Calculated properties

According to DFT-PBE, Cs2AgInCl6 double perovskite (Fm-3m, No. 225) (+1.5% (001) biaxial strain) has a volume of 31 Å3/atom. In the lab, unstrained Cs2AgInCl6 (Fm-3m) shows a volume of 28.68 Å³/atom (213 K, diffraction). At the DFT (LDA) level, LiAg2Ge (Fm-3m, No. 225) shows a volume of 15 Å3/atom. Measurements on it find a volume of 15.82 Å³/atom (diffraction). At the PET-OMAD-S (machine-learned potential) level, CuInW2O8 (C2/c, No. 15) (+1% (001) biaxial strain) shows a volume of 12 Å3/atom. Experiment gives unstrained CuInW2O8 (C2/c) a volume of 11.68 Å³/atom (diffraction). According to DFT-PBEsol, AuAg2Sn3 (Fmm2, No. 42) (-1% [100] uniaxial strain) has a volume of 21 Å3/atom.